When Mg₂Hg₂Se₃Te [P3m1, trigonal] ((0001) biaxial strain, ε = +1%) is calculated with SevenNet-l3i5+D3(BJ) (machine-learned potential), the volume is 29.7 Å3/atom. When Al₆P₅As [C222, orthorhombic] (at 2 gigapascals) is calculated with PET-OMAD-S (machine-learned potential), the volume is 20.3 Å3/atom. When RbNaLiH₃ [Imm2, orthorhombic] is calculated with DFT (PBEsol), the volume is 15.6 Å3/atom. When TiNiSi4 [P4/mmm] (-1.6% biaxial strain in the (100) plane) is calculated with DFT (PBEsol), the volume is 14.2 Å3/atom. When Nb₂MoO₈ [P1, triclinic] ((001) biaxial strain, ε = +1.6%) is calculated with SevenNet-l3i5 (machine-learned potential), the volume is 15.0 Å3/atom. When Zn₂ZrO₄ [Pbam, orthorhombic] is calculated with SevenNet-l3i5 (machine-learned potential), the volume is 12.4 Å3/atom. When BaSi₆N₈O [Imm2, orthorhombic] ((001) biaxial strain, ε = -2.4%) is calculated with DFT (r2SCAN), the volume is 11.5 Å3/atom. We ran DFT (r2SCAN) on KYIn2I2Cl4 [P1] and found that its volume is 37.3 Å3/atom. When MgZn₅S₄Se₂ [P3m1, trigonal] ((0001) biaxial strain, ε = +1%) is calculated with DFT (PBEsol), the volume is 21.0 Å3/atom. We ran r2SCAN+rVV10 on MoF₂Cl₂ [P2/c, monoclinic] (at 4.5 gigapascals) and found that its volume is 17.2 Å3/atom. We ran DFT (PBEsol) on SrBi₂SnO₆ [R3, rhombohedral] (at 4 gigapascals) and found that its volume is 14.8 Å3/atom. When B2 ScIr [Pm3̄m, cubic] is calculated with DFT-LDA, the volume is 15.8 Å3/atom. In experiments on it, the volume is 16.48 Å³/atom (diffraction).